Computed values

1. GaAl₂As₂Bi (space group P3m1), lattice parameters set to GaAl₂As₂Sb values: r²SCAN mean distance to the closest neighbouring atom 2.479 Å, avg. NN distance at the Bi site (4 neighbors) 2.642 Å
2. rocksalt AgBr (space group Fm-3m): r²SCAN V/N 24.3 Å³/atom; vs measured: volume = 24.04 Å³/atom (diffraction)
3. RbOH (space group Cmcm), (001)-plane biaxial strain: +1%: PBE (remark: without LO-TO splitting) top zone-centre optical mode 3702 cm⁻¹
4. SnCu₂Ag (space group Pmm2): PET-OMat-S (machine-learned potential) bulk modulus B 90 GPa
5. GeSi₂N₄ (space group Pm), (100)-plane biaxial strain: -0.75%: HSE06@PBE calculated minimum direct energy gap 5.135 eV
6. Mo4S3Te5 (space group Pm): LDA harmonic mean of the directional hole effective masses 2.230 m₀
7. TiZr₂S₃Se₃, free-standing 2D crystal: HSE06 calculated bandgap 1.13 eV
8. MgSiN₂ (space group R3m): PBE V/N 11.1 Å³/atom
9. InAuPCl (space group Pmn2₁): PBE+D3(BJ) enthalpy of formation -0.19 eV/atom
10. Bi2TiWO8 (space group C2), +2.4% uniaxial strain along [010]: PBE average electron effective mass 0.87 m₀
11. SnGe2Si3N8 (space group C2): SevenNet-l3i5 (machine-learned potential) enthalpy of formation -0.42 eV/atom
12. NbMoS2Se2 (space group P-6m2): r²SCAN (remark: doubtful: it includes the strain energy of another functional's geometry) enthalpy of formation -0.94 eV/atom